{"formula": "TiWAl₆", "sg": "C2/m", "case": "substitutional Cd impurity at the Al site (Cd_Al) (next to 8 Al, 2 Ti and 2 W), 1 in 18", "xc": "DFT (PBEsol)", "energy of substitution [eV]": 1.04}
{"formula": "WZ AlAs(101̄0) surface", "case": "13.8 Å film", "xc": "DFT-LDA", "avg. NN distance rNN [Å]": 2.412, "separation of the film's two opposite outermost atomic planes [Å]": 11.97, "min. internuclear distance [Å]": 2.342}
{"formula": "Li₂HfWO₆", "sg": "R3", "case": "substitutional Zn impurity at the Li site (Zn_Li) (3-fold site), 1 in 8", "xc": "DFT (PBE)", "a [Å]": 5.224, "unit-cell parameter c [Å]": 14.00, "⟨d⟩ from the doped site to its 3 NNs [Å]": 1.987, "volume change per atom [%]": 1.044}
{"formula": "Co2CuAu3In6", "sg": "P2/m", "xc": "WC", "remark": "doubtful: it includes the strain energy of another functional's geometry", "enthalpy of mixing ΔH_mix from the Cmmm end members CoAuIn₂ and CuAuIn₂ [meV per atom]": -9.903}
{"formula": "full-Heusler LiPd₂Ge", "case": "neutral Pd-on-Ge antisite (Pd_Ge), 32-atom cell", "xc": "r2SCAN meta-GGA", "mean radial displacement of the defect's first coordination shell (positive outward) [Å]": 0.122, "maximum host-atom displacement Δr_max [Å]": 0.122}
{"formula": "ordered Sn₀.₅Si₀.₅O₂", "sg": "Pc", "case": "substitutional N impurity at the O site (N_O) (site 3 of 4), 6.25% N", "xc": "mBJ", "total spin magnetic moment of the cell [μ_B]": 1, "largest on-site spin moment [μ_B]": 0.608}
{"formula": "CoAl₂(001) surface", "sg": "P2/m", "case": "19.0 Å film", "xc": "RPBE", "average DOS within approximately ±0.2 eV of the Fermi level [states/eV per atom]": 0.597}
{"formula": "ordered In₀.₅Al₀.₅P₀.₅Sb₀.₅", "sg": "R3m", "case": "substitutional S impurity at the Sb site (S_Sb), 1 in 7", "xc": "mBJ", "calculated largest gap near EF [eV]": 1.198, "calculated HOMO-LUMO energy gap ΔEHL [eV]": 0.000}
{"formula": "MoP(112̄0) surface", "sg": "P6̄m2", "case": "9.6 Å film", "xc": "DFT (PBE)", "vacuum work function [eV]": 4.63}
{"formula": "C", "sg": "Fd-3m", "case": "(110) surface, 7.5 Å film, hydrogen-capped", "xc": "HSE06@PBE", "calculated electronic band gap [eV]": 2.94, "experiment": "bulk C (diamond, Fd-3m): band gap 5.47 eV"}
{"formula": "CdZn₂S₃", "sg": "R3", "case": "neutral Cd monovacancy (V_Cd) (site 2 of 2), 24-atom cell, from the pure elements", "xc": "SevenNet-l3i5+D3(BJ) (machine-learned potential)", "formation enthalpy [eV]": 3.61}
{"formula": "PdNiGeSi", "sg": "Pm", "case": "neutral Ni monovacancy (V_Ni) (site 2 of 2), 32-atom cell, from the pure elements", "xc": "DFT (PBE)", "remark": "doubtful: it includes the strain energy of another functional's geometry", "formation enthalpy [eV]": 1.05}
{"formula": "In₂CTe", "sg": "R3m", "case": "substitutional As impurity at the C site (As_C), 1 in 7", "xc": "DFT (PBEsol)", "remark": "doubtful: it includes the strain energy of another functional's geometry", "energy of substitution [eV]": -2.69}
{"formula": "Sb₂SeTe₂", "sg": "Pm", "case": "free-standing 2D crystal, 3 layers", "xc": "PBE+D3(BJ)", "energy of cleavage [J m⁻²]": 0.42}
{"formula": "ordered InGa₀.₅Al₀.₅S₃", "sg": "R3", "xc": "DFT (PBE)", "V/N [Å3/atom]": 20.4}
{"formula": "PtNiGe₂(100) surface", "sg": "Pmn2₁", "case": "7.3 Å film", "xc": "DFT (PBE)", "surface energy per unit area [J m⁻²]": 1.22}
{"formula": "ordered LuAl₀.₅Ga₀.₅B₄", "sg": "Amm2", "case": "neutral B monovacancy (V_B) (site 1 of 5), 24-atom cell", "xc": "r2SCAN meta-GGA", "mean radial displacement of the defect's first coordination shell (positive outward) [Å]": 0.108, "maximum host-atom displacement Δr_max [Å]": 0.235}
{"formula": "GdNiSi(100) surface", "sg": "P4/nmm", "case": "8.0 Å film", "xc": "DFT (PBEsol)", "largest on-site spin moment [μ_B]": 6.869}
{"formula": "NaBiS₂(112̄0) surface", "sg": "R3̄m", "case": "8.1 Å film", "xc": "CHGNet 0.3.0 (machine-learned potential)", "surface energy per unit area [J m⁻²]": 0.14}
{"formula": "Mg₃MnTe₄", "sg": "P4̄m2", "case": "neutral Mg interstitial (Mgᵢ), 32-atom cell, from the pure elements", "xc": "PET-OMat-S (machine-learned potential)", "formation enthalpy [eV]": 0.30}
{"formula": "ordered HgSe₀.₂₅S₀.₇₅", "sg": "P4̄3m", "xc": "Stillinger-Weber (force field)", "highest Gamma-point phonon wavenumber of the calculated cell [cm^-1]": 343.4, "enthalpy of mixing ΔH_mix from the F4̄3m end members HgS and HgSe [meV per atom]": 2.908}
{"formula": "Zr₂As₃Se", "sg": "P4mm", "case": "neutral As monovacancy (V_As) (8-fold site), 24-atom cell, from the pure elements", "xc": "DFT (PBE)", "formation enthalpy [eV]": 0.52}
{"formula": "Hg₃BiSbS₂Cl₈", "sg": "Cm", "xc": "r2SCAN+D3(BJ)", "bulk modulus [GPa]": 29}
{"formula": "ordered W₀.₅Mo₀.₅S₀.₅Te₁.₅", "sg": "Pmc2₁", "case": "free-standing 2D crystal, 1 layer", "xc": "MS2", "remark": "doubtful", "electron affinity [eV]": 3.65}